DFT results

Within GGA-PBEsol, Pt3Ag in Pmm2 is found to have an enthalpy of formation of 0.05 eV per atom.
Ba3Ag2Sb4 in C2/m (shear strain of +3% between the [001] and [010] directions) was studied in PET-MAD-S 1.6 (machine-learned potential), where its elastic strain energy equals 1.372 meV atom⁻¹ and its σ_shear equals 0.438 GPa.
TcAgF6 in R-3 was studied in SevenNet-l3i5 (machine-learned potential), where its volume per atom equals 16.8 Å^3/atom.
Ga2In4P5As in P3m1 was studied in HSE, where its theoretical VBM–CBM gap equals 0.94 eV.
Within GW (G₀W₀@HSE06), Cd3ZnSe4 in P-43m (at the lattice parameters of Cd3ZnS4) is found to have a theoretical VBM–CBM gap of 2.37 eV.
Within mTASK, Zn2OCl2 in Fddd is found to have an electron effective mass m* of 0.39 m_0.
Cu2CrSe4 in I-42m (+2% uniaxial strain along [001]) was studied in rev-vdW-DF2, where its volume per atom equals 22.1 Å^3/atom.
Co6Ga2Al in C2/m was studied in HSE, where its theoretical VBM–CBM gap equals 0.00 eV.
K4In4As3P in P1 was studied in GGA-PBEsol, where its hole effective mass (harmonic mean over directions) equals 0.781 m_0.
Cs2HfF4Br2 in C2/m (+3% biaxial strain in the (001) plane, other dimensions held) was studied in GGA-PBEsol, where its elastic strain energy equals 3.648 meV atom⁻¹ and its ⟨σ∥⟩ (tension positive) equals 0.826 GPa.
Within v2-sregTM, V5RhGa2 in P-4m2 is found to have a reflectivity R(λ = 589 nm) of 61.61 %, a n at 589 nm of 3.375, an optical extinction coefficient at a wavelength of 589 nm of 4.004, a n at 193 nm of 1.303 and an optical extinction coefficient at a wavelength of 193 nm of 2.209.
NaTaO3 in Pnma (external pressure of 3 GPa) was studied in GGA-PBEsol (remark: doubtful), where its hole effective mass (harmonic mean over directions) equals 2.399 m_0.
Within HSE, Al2BNP2 in Cm is found to have a theoretical direct gap Eg,dir of 1.117 eV.
Within HSE, Ag3POSe3 in Cm is found to have a theoretical VBM–CBM gap of 1.18 eV.
Within GGA-PBEsol, Ba2Bi2O7 in C2/m (-2.4% isotropic strain within the (010) plane) (remark: doubtful) is found to have a hole effective mass (harmonic mean over directions) of 1.908 m_0.
Within r²SCAN-L, AgTaO3 in C2/m (external pressure of 6 GPa) is found to have a theoretical VBM–CBM gap of 2.04 eV.
Nb3Al2 in P4/mbm (at 10 GPa) was studied in r²SCAN-L, where its theoretical VBM–CBM gap equals 0.00 eV.
Within HSE, LiAg2TaSe4 in I-4 (ε_[100] = -3%, uniaxial) is found to have a c lattice constant of 11.83 angstrom, a density of 5.696 g cm⁻³, a mean nearest-neighbour distance of 2.489 angstrom, a shortest bond length from Li to its first coordination sphere of 2.557 angstrom, a d_max from Li to its first coordination shell of 2.558 angstrom and a mean transverse strain ε_trans of 1.215 %.
InGaZnO4 in R3m was studied in r²SCAN, where its volume per atom equals 11.7 Å^3/atom.
NbSbO5 in P4/nmm was studied in HSE, where its theoretical VBM–CBM gap equals 3.90 eV.
YWO4 in Cmmm was studied in r²SCAN, where its enthalpy of formation equals -2.85 eV per atom.
CsBrCl2 in P63/mmc was studied in GGA-PBEsol, where its electron effective mass m* equals 1.50 m_0.
MgCd3Se3Te in Amm2 (at the lattice parameters of MgZn3Se3Te) was studied in HSE (remark: doubtful: a control may not isolate what it is meant to, or may not be quite as described), where its theoretical VBM–CBM gap equals 1.78 eV.
Within r²SCAN, VSnO2 in R-3m is found to have a volume per atom of 13.6 Å^3/atom.
Within HSE12, AgSbTe2 in Amm2 is found to have a theoretical VBM–CBM gap of 0.00 eV. When AgSbTe2 (alloy, Fm-3m) is measured, the band gap is 0.3 eV (optical reflectance).
InSnO3 in P-31m was studied in AM05, where its electron effective mass m* equals 0.19 m_0.
PNO2F6 in C2/m (-1% isotropic strain within the (001) plane) was studied in r²SCAN+D3(BJ), where its d_max from F to its first coordination shell equals 1.621 angstrom and its (001) out-of-plane strain equals 0.755 %.
ZrNb2WC4 in C2/m was studied in r²SCAN, where its enthalpy of formation equals -0.58 eV per atom.
Y2Si2Se7 in C2/m was studied in r²SCAN, where its enthalpy of formation equals -1.08 eV per atom.
Within r²SCAN, BaSrGeS4 in P21/m (ε_[100] = -1.6%, uniaxial) (remark: doubtful) is found to have an electron effective mass m* of 0.87 m_0.
Within MACE-MPA-0 (machine-learned potential), CdSeO4 in Pmn21 is found to have a volume per atom of 14.3 Å^3/atom.
Within GGA-PBEsol, MgHgS2 in Cm (+2% isotropic strain within the (001) plane) is found to have a theoretical VBM–CBM gap of 1.05 eV.